Calculated properties

D022 VAl3 (I4/mmm) by GGA-PBEsol → V/N 14.4 Å3/atom
B3P2As (I-4m2) by r2SCAN meta-GGA → V/N 12.3 Å3/atom
ordered Mg0.5Zn0.5O (P3m1), +1.6% uniaxial strain along [0001] by GGA-PBE → V/N 12.4 Å3/atom
Si2GeSn (P-4m2) by vdW-DF-cx → V/N 24.8 Å3/atom
Al2PN (P-4m2) by GGA-PBE → V/N 15.1 Å3/atom
cubic perovskite PbHfO3 by PBE+rVV10L → V/N 14.2 Å3/atom [experimental value: PbHfO3 (Pbam): volume = 14.10 Å³/atom (100 K, diffraction)]
Sr2AsF (P4/mmm) by r2SCAN meta-GGA → V/N 26.2 Å3/atom
wurtzite GaSb by GGA-PBE → V/N 29.9 Å3/atom
SiAl2 (P-3m1) by SevenNet-l3i5 (machine-learned potential) → V/N 15.7 Å3/atom
rhombohedral LaOF (R-3m) by CHGNet 0.3.0+D3(BJ) (machine-learned potential) → V/N 15.8 Å3/atom [experimental value: volume = 15.96 Å³/atom (diffraction)]
B6N5P (P-6m2), at 8 GPa by GFN1-xTB (tight binding) (remark: doubtful: it relaxed to a cell whose proportions differ from the given one's by over 8%) → V/N 8.8 Å3/atom
Ta2Si (I4/mcm) by GGA-PBEsol → V/N 15.9 Å3/atom